Simulation summary

Calculations on BaSrNb2O6 in Fm-3m with LDA yield an atomic volume of 13.2 Å³/atom. Calculations on gadolinium scandium oxide (Gd3ScO) in No. 221 with r2SCAN (remark: not the ground state) yield an atomic volume of 24.5 Å³/atom. Calculations on barium titanium tin oxide (Ba2TiSnO6) in No. 225 with vdW-DF2 yield an atomic volume of 14.8 Å³/atom. Calculations on A7 Sb with HSE12 yield an atomic volume of 31.2 Å³/atom. Measurements on it find a volume of 29.96 Å³/atom (4 K, diffraction). With r2SCAN, we obtain for ordered CaAuP0.5Sb0.5 in No. 156 an atomic volume of 23.3 Å³/atom. Calculations on hafnium silicide (HfSi7) in No. 225 with HSE06 yield an atomic volume of 14.9 Å³/atom. With PET-MAD-S 1.6 (machine-learned potential), we obtain for ordered MgLaCuSi1.5Ge0.5 in No. 5 an atomic volume of 19.3 Å³/atom. Calculations on ordered Ge0.25Si0.75 in No. 59 (+3% biaxial strain in the (001) plane) with PBEsol yield an atomic volume of 21.3 Å³/atom. With PBEsol, we obtain for intermetallic BaRhGa in No. 129 an atomic volume of 25.9 Å³/atom. Calculations on Zr2S in P-3m1 with PBEsol yield an atomic volume of 19.7 Å³/atom. With PET-OMAD-S (machine-learned potential), we obtain for InGaAsBi in No. 24 an atomic volume of 29.7 Å³/atom. With vdW-DF3-opt1, we obtain for calcium palladium telluride (CaPdTe) in No. 187 an atomic volume of 24.1 Å³/atom.